First-principles data

Measurements on ZrSe3 (monoclinic quasi-1D ZrSe3, P21/m) find a = 5.415, b = 3.753 Å (300 K, powder XRD, on the paper's own axes). At the HSE06+D3 level, monoclinic zirconium triselenide (ZrSe<sub>3</sub>) [P2<sub>1</sub>/m] (+0.8% axial strain in the [001] direction) shows a cell length a of 5.399 angstrom, a cell parameter along the b axis of 3.746 angstrom, a unit-cell parameter c of 9.719 angstrom, a ρ<sub>calc</sub> of 5.596 g cm⁻³, a mean nearest-neighbour (NN) spacing of 2.529 angstrom and a shortest Zr nearest-neighbour distance of 2.724 angstrom.
According to r²SCAN, rhombohedral Cr<sub>2</sub>HfN<sub>5</sub>Ti<sub>2</sub> [R3m] (biaxially strained by +2.4% in the (0001) plane) has a density of states within about 0.2 eV of the Fermi energy of 0.266 states/eV per atom, a spin polarization near E<sub>F</sub> of -11.11 %, a largest local spin magnetic moment μ<sub>spin</sub> of 2.553 Bohr magnetons, an elastic strain energy of 19.05 meV/atom and an average in-plane normal stress (+ tensile, − compressive) of 12.67 GPa.
According to PET-OMat-S (machine-learned potential), Co3Ni3Ge2Si2 [Cm] (remark: without LO-TO splitting) has a maximum zone-center phonon frequency (no LO-TO splitting) of 441 cm^-1.
According to HSE, tetragonal Ag<sub>3</sub>Pt<sub>4</sub>Sn [I4/mmm] (biaxially strained by +2.4% in the (110) plane) (remark: doubtful: the k-mesh, or the interpolation on it, may be too coarse) has a density of states within about 0.2 eV of the Fermi energy of 0.323 states/eV per atom.
At the r²SCAN+D3(BJ) level, monoclinic S<sub>5</sub>TeTiW<sub>2</sub> [Cm] (biaxially strained by -0.5% in the (001) plane) shows a V/N of 19.7 Å^3/atom.
At the GGA-PBEsol level, triclinic GaInSe<sub>3</sub>TeZn [P1] (ε = +2.4% along [100], all other strain components zero) shows a calculated E<sub>g</sub> of 0.99 eV.
According to r²SCAN, Ag8Ge [I4/mmm] has a formation energy from the elements of 0.06 eV per atom.
At the MS-B86bl level, Ta11NbCr4 [Pm-3m] (+2% uniaxial strain along [111], other dimensions held) shows a density of states within about 0.4 eV of the Fermi energy of 1.242 states/eV per atom.
According to HSE06+D3, triclinic C<sub>6</sub>H<sub>6</sub>AlIO<sub>2</sub> [P-1] (at a pressure of 1 GPa) has a calculated E<sub>g</sub> of 3.92 eV.
At the HSE level, BaSr2S3 [C2/m] shows a formation energy from the elements of -2.32 eV per atom.
According to rSCAN, trigonal O<sub>4</sub>SiSn [P312] (ordered P312 structure with 88% unlike-atom pairs) (remark: doubtful: it includes the strain energy of another functional's geometry) has an energy relative to the ordered P63 structure of -1.250 meV/atom.
According to EAM (force field), orthorhombic CoNi<sub>5</sub>Pd<sub>3</sub>Pt [Pmm2] (remark: without LO-TO splitting) has a maximum zone-center phonon frequency (no LO-TO splitting) of 271 cm^-1.
At the WC level, monoclinic Ag<sub>3</sub>Au<sub>2</sub>Mg<sub>2</sub>Pd<sub>5</sub> [Cm] shows a density of states within about 0.4 eV of the Fermi energy of 0.361 states/eV per atom.
At the r²SCAN level, delafossite silver aluminate [R-3m] (-0.8% axial strain in the [1-100] direction) shows an elastic strain energy of 0.712 meV/atom and a uniaxial stress (+ tensile, − compressive) of -2.374 GPa.
According to LDA+U, tetragonal AlCrF<sub>6</sub> [P4/mmm] (ordered P4/mmm structure with 33% unlike-atom pairs) has a largest local spin magnetic moment μ<sub>spin</sub> of 2.745 Bohr magnetons.
At the HSE level, monoclinic Ag<sub>2</sub>CaSSe<sub>3</sub>Si [Cm] shows an electron effective mass of 0.21 m₀.
According to HSE, monoclinic Co<sub>4</sub>Rh<sub>4</sub>W [Cm] (biaxially strained by +2% in the (100) plane) (remark: doubtful: the run may have ended in a false, metastable or unconverged electronic or spin state) has a magnetization M of 1.04 Bohr magnetons per atom.
At the r²SCAN level, hexagonal AsGaHRb [P6<sub>3</sub>mc] shows a bulk elastic modulus of 37 GPa.
At the SevenNet-l3i5 (machine-learned potential) level, Na2BaSrB2O6 [C2/m] (C2/m order with 60% unlike pairs) shows a bulk elastic modulus of 66 GPa.
At the rev-vdW-DF2 level, trigonal Al<sub>2</sub>Rh<sub>2</sub>Sn [P-3m1] shows a V/N of 16.9 Å^3/atom.
At the rev-vdW-DF2 level, orthorhombic hafnium trisulfide (HfS<sub>3</sub>) [Cmcm] shows a V/N of 20.6 Å^3/atom.
According to MACE-MPA-0 (machine-learned potential), cubic CoTa [Pm-3m] (remark: not the ground state) has a V/N of 14.3 Å^3/atom.
According to BEEF-vdW, rhombohedral Bi<sub>2</sub>Ge<sub>3</sub>Te<sub>6</sub> [R3m] (+1.5% axial strain in the [11-20] direction) has a density of states within about 0.4 eV of the Fermi energy of 0.232 states/eV per atom.
At the r²SCAN+SOC level, tetragonal Ba<sub>6</sub>HgMg [I4/mmm] shows a calculated E<sub>g</sub> of 0.00 eV.
At the r²SCAN level, α-tellurium dioxide [P4<sub>1</sub>2<sub>1</sub>2] (biaxially strained by +2% in the (001) plane) shows an electron effective mass of 0.95 m₀.
According to HSE, CdI2-type FeBr2 [P-3m1] (spins up-up-down) (remark: doubtful: the run may have ended in a false, metastable or unconverged electronic or spin state) has a density of states within about 0.4 eV of the Fermi energy of 0.709 states/eV per atom, a spin polarization near E<sub>F</sub> of -14.75 % and a total energy with respect to the ferromagnetically initialised state of 103.3 meV per Fe atom.
According to r²SCAN, orthorhombic Co<sub>2</sub>Mn<sub>2</sub>Ni<sub>3</sub> [Cmmm] (remark: not the ground state) has a V/N of 11.6 Å^3/atom.
At the PET-OMat-S (machine-learned potential) level, FeRh4CuGa2 [P4/mmm] shows a V/N of 13.6 Å^3/atom.
At the WC level, Sc2Al [P63/mmc] shows a density of states within about 0.2 eV of the Fermi energy of 1.326 states/eV per atom.
According to r²SCAN, tetragonal Ba<sub>2</sub>OTe [P4/nmm] (biaxially strained by -3% in the (001) plane) has a threshold energy for strong absorption (10 per micrometer) of 3.243 eV, a spectral reflectance at 589 nm of 18.17 %, a RI at 589 nm of 2.486, an extinction coefficient at 589 nm of 0.004, a RI at 193 nm of 2.115 and an extinction coefficient at 193 nm of 1.668.
At the PBEsol+D3(BJ) level, Ga6NP4As [P3m1] (at 10 GPa) shows a calculated E<sub>g</sub> of 0.00 eV.
According to optB88-vdW, NiAgBr6 [C2/m] has a density of states within about 0.2 eV of the Fermi energy of 0.745 states/eV per atom.